- ordered Ta5Mo0.5W0.5 (space group C2/m), under biaxial strain of -0.75% in the (001) plane: EAM (force field) strain energy Es 2.020 meV per atom, direction-averaged in-plane stress σip (positive for tension) -2.468 GPa
- bismuth chromite (space group R-3c): PBE0 (remark: not the ground state) calculated energy gap 3.3 eV [lab value: BiCrO3 (monoclinic distorted perovskite, C2/c): band gap 1.4 eV (powder, soft X-ray emission and absorption)]
- Ca3Cu2Zn2P4 (space group P-3m1), -3% uniaxial strain along [0001]: r2SCAN+rVV10 strain energy Es 5.820 meV per atom, uniaxial stress σ (positive in tension) -3.376 GPa
- In4NAs2Bi (space group R3m): DFT-r2SCAN frequency of the lowest Γ-point optical mode (negative values denote imaginary frequencies) 22.86 cm⁻¹
- Ca4Mg2BiAsSb2 (space group Pm): HLE17 calculated energy gap 1.0 eV
- CsHgBrICl (space group P21/m): PBEsol+D3(BJ) (remark: doubtful: it includes the strain energy of another functional's geometry) formation energy -1.2 eV/atom
- Si3C (space group R3m), at 5 GPa: DFT-PBEsol electronic DOS in a window of about ±0.2 eV centered on the Fermi energy 0.233 states/eV per atom, Fermi velocity averaged over the Fermi surface 8.734 10⁵ m/s, ħω_p (directional average) 6.081 eV, Drude plasma frequency for light polarized in the basal plane 6.298 eV, unscreened plasma frequency along c 5.621 eV, direction-averaged ρλ 12.41 10⁻¹⁶ Ω m²
- Ba2HgO2Br2 (space group C2/m), +1.2% uniaxial strain along [001]: HSE06+BSE Eb (lowest direct exciton) 1.323 eV, lowest bright exciton energy 4.534 eV, refractive index at λ = 589 nm from the Bethe–Salpeter equation 2.083
- Ba2SrH3O3Br3 (space group R3), ε = +2% along [11-20], all other strain components zero: DFT-HSE06 calculated energy gap 5.4 eV
- Ti2VAlC2 (space group P3m1): WC (remark: doubtful: it includes the strain energy of another functional's geometry) formation energy -0.7 eV/atom
- Cu2In (space group C2/c), under biaxial strain of +2.4% in the (010) plane: DFT-PBEsol (remark: without LO-TO splitting) highest optical phonon frequency at Γ 197 cm⁻¹
- InGaBAlSb4 (space group Pm): DFT-r2SCAN frequency of the lowest Γ-point optical mode (negative values denote imaginary frequencies) 37.23 cm⁻¹
- HfPt2Cu (space group I4/mmm): DFT-HSE06 volume per atom 16 A^3/atom
- PtCu (space group Cmcm): DFT-r2SCAN volume per atom 14 A^3/atom
- PtNiCuAl3 (space group P3m1): MACE-MPA-0 (machine-learned potential) elastic tensor component C44 34.10 GPa, Hill-averaged Poisson ratio 0.400, vL (polycrystal) 4.956 km s⁻¹, transverse wave speed cT in a polycrystalline solid 2.024 km s⁻¹, θD^el 288.4 K
- Ca2Ru (space group Fm-3m): DFT-r2SCAN density 3.749 g/cm3, mean NN distance 2.965 Å, lattice constant a 6.847 Å, average distance from the Ru site to its 8 nearest neighbors 2.965 Å
- Pd8Te (space group I4/mmm), uniaxial strain ∥ [001]: -2%: DFT-r2SCAN ⟨ε⊥⟩ 0.911 %
- Pt2CoIn (space group P4/mmm): DFT-PBEsol calculated energy gap 0.0 eV
- NaLi2KI4 (space group I-42m): r2SCAN+SOC formation energy -1.5 eV/atom
- Rb2Au2HfS4 (space group C222), cell parameters taken from Rb2Ag2HfS4: HISS+SOC (remark: without LO-TO splitting) highest optical phonon frequency at Γ 374 cm⁻¹
- ordered W0.75Mo0.25C (space group Pmm2): DFT (LDA) (remark: doubtful: it includes the strain energy of another functional's geometry) formation energy -0.2 eV/atom
- Ca2RuZnO6 (space group I4/m), cell parameters taken from Sr2RuZnO6: PBEsol+SOC electronic DOS in a window of about ±0.2 eV centered on the Fermi energy 0.422 states/eV per atom, largest atomic spin magnetic moment 1.264 Bohr magnetons, largest absolute orbital contribution to an atom's magnetic moment 0.048 Bohr magnetons
- chalcopyrite zinc germanium phosphide (space group I-42d), under biaxial strain of -1% in the (110) plane: DFT-r2SCAN strain energy Es 2.365 meV per atom, direction-averaged in-plane stress σip (positive for tension) -1.927 GPa
- ZnGe3O4 (space group Pmm2): DFT-r2SCAN (remark: doubtful: it includes the strain energy of another functional's geometry) formation energy -1.1 eV/atom
- BaNiSi2 (space group R3m): WC electronic DOS in a window of about ±0.2 eV centered on the Fermi energy 0.424 states/eV per atom, Fermi velocity averaged over the Fermi surface 4.310 10⁵ m/s
- VFe3 (space group Pm-3m), +1% uniaxial strain along [111]: DFT-r2SCAN (remark: doubtful) electronic DOS in a window of about ±0.2 eV centered on the Fermi energy 0.782 states/eV per atom, Fermi velocity averaged over the Fermi surface 2.463 10⁵ m/s, spin polarization near the Fermi level -92.39 %, largest atomic spin magnetic moment 2.396 Bohr magnetons, strain energy Es -3.462 meV per atom, uniaxial stress σ (positive in tension) -4.968 GPa
- CsZn4Bi3 (space group P4/mmm): DFT-PBEsol incompressibility 24 GPa
- AlGaTe3 (space group Cc), under biaxial strain of +2% in the (100) plane: HSE12s calculated smallest direct gap 1.368 eV, strain energy Es 4.179 meV per atom, direction-averaged in-plane stress σip (positive for tension) 0.973 GPa
- 15R-silicon carbide: Tersoff (force field) (remark: without LO-TO splitting) highest optical phonon frequency at Γ 990 cm⁻¹ [lab value: highest zone-centre phonon 965 cm⁻¹ (15R, Raman)]
- PdAl (space group Pmmn), cell parameters taken from NiAl: DFT-HSE06 electronic DOS in a window of about ±0.2 eV centered on the Fermi energy 0.291 states/eV per atom, Fermi velocity averaged over the Fermi surface 8.378 10⁵ m/s
- MnCoPtNi (space group Pmmm), under biaxial strain of -1.5% in the (001) plane: MVS magnetic moment per atom 1.7 μ_B/atom
- ordered Hg0.25Mg0.75Se0.25Te0.75 (space group Amm2): DFT-HSE06 formation energy -0.9 eV/atom